MACE-MPA-0 (machine-learned potential) run on triclinic KHg [P-1], (001)-plane biaxial strain: -1.5% finished: elastic strain energy = 0.887 meV atom⁻¹, average in-plane normal stress (+ tensile, − compressive) = -0.242 GPa
PBEsol run on tetragonal Sr6SiN2S [P4/mmm] finished: average volume per atom = 25.7 A^3/atom
PET-OMat-S (machine-learned potential) run on orthorhombic ordered GaP0.5As0.25Sb0.25 [Amm2] finished: elastic-constant Debye temperature TD = 327.6 K
AM05 run on tetragonal CoCuAl2 [P4/mmm] finished: density of states N(E) averaged over approximately EF ± 0.2 eV = 0.506 states/eV per atom, mean carrier speed at the Fermi energy = 4.519 10⁵ m/s, degree of spin polarisation around EF = 2.57 %, largest on-site spin moment = 0.230 μB
PBEsol run on monoclinic Ni4Cd3Ge3 [P2/m], at 10 GPa finished: density of states N(E) averaged over approximately EF ± 0.2 eV = 0.325 states/eV per atom
PW91 run on RuCrCN [P-6m2] finished: density of states N(E) averaged over approximately EF ± 0.2 eV = 0.621 states/eV per atom
rev-vdW-DF2 run on hexagonal boron nitride [P-6m2], (0001)-plane biaxial strain: +0.8% finished: elastic strain energy = 3.632 meV atom⁻¹, average in-plane normal stress (+ tensile, − compressive) = 8.380 GPa
PBE run on hexagonal Tm8CoIn3 [P6_3mc] finished: unit cell dimension a = 10.23 Å, c-axis lattice parameter = 6.928 Å; vs experiment: a = 10.186, c = 6.846 Å (X-ray powder diffraction)